[r²SCAN] AlAsO4 [C2221], under biaxial strain of -2% in the (001) plane: volume per atom = 14.6 Å^3/atom; vs experimental value: unstrained AlAsO4 (P3121): volume = 13.66 Å³/atom (diffraction)
[LDA] NbCoSe2 [P-4m2], +3.6% biaxial strain in the (001) plane, other dimensions held: magnetic moment = 0.07 μB/atom
[rVV10] C4H4N2O3 [P-1], under 1.5 GPa: CBM effective mass = 2.10 m₀
[TPSS] FeCo2PtN [P4/mmm], under biaxial strain of -1% in the (001) plane: magnetic moment = 1.25 μB/atom
[MACE-MPA-0 (machine-learned potential)] Mg2LaTaO6 [R3] (remark: without LO-TO splitting): highest Γ-point phonon frequency = 695 cm⁻¹
[MACE-MPA-0 (machine-learned potential)] Ti2Zn3Al3 [Pmmm]: bulk modulus B_0 = 119 GPa
[r²SCAN] SrPbMgH6 [P3m1], at the lattice parameters of BaSrMgH6: C33 = 42.63 GPa, C44 = 9.08 GPa, Poisson's ratio (Hill) = 0.225, polycrystalline longitudinal elastic wave velocity v_l = 3.061 km s⁻¹, transverse acoustic velocity v_T in polycrystalline form = 1.824 km s⁻¹, θ_D from the mean sound velocity = 254.8 K
[HSE06] NpSi [P21/m], under biaxial strain of +4.5% in the (100) plane: calculated band gap = 0.00 eV
[PBEsol] Ca3Hf2Se7 [I4/mmm]: volume per atom = 26.6 Å^3/atom
[LDA] Ta5NbMo6 [Immm], -3% biaxial strain in the (100) plane: density of states N(E) averaged over approximately E_F ± 0.4 eV = 0.675 states/eV per atom
[MACE-MPA-0 (machine-learned potential)] UReB3 [P63/mmc], +0.8% strain applied along the [11-20] axis (remark: without LO-TO splitting): highest Γ-point phonon frequency = 859 cm⁻¹
[r2SCAN+D3(BJ)] C6Br4S4 [P21/c]: E_form = 0.20 eV atom⁻¹
[PET-OMat-S+D3(BJ) (machine-learned potential)] ordered Cd0.75Zn0.25S0.75Te0.25 [P3m1], under 4 GPa: volume per atom = 24.2 Å^3/atom
[rev-vdW-DF2] Ge3PbC6 [R3m]: density of states N(E) averaged over approximately E_F ± 0.2 eV = 0.114 states/eV per atom
[MS0] Co2HfGe2 [I4/mmm]: density of states N(E) averaged over approximately E_F ± 0.2 eV = 0.414 states/eV per atom
[r²SCAN] Y8Se3 [R-3m]: density of states N(E) averaged over approximately E_F ± 0.4 eV = 1.037 states/eV per atom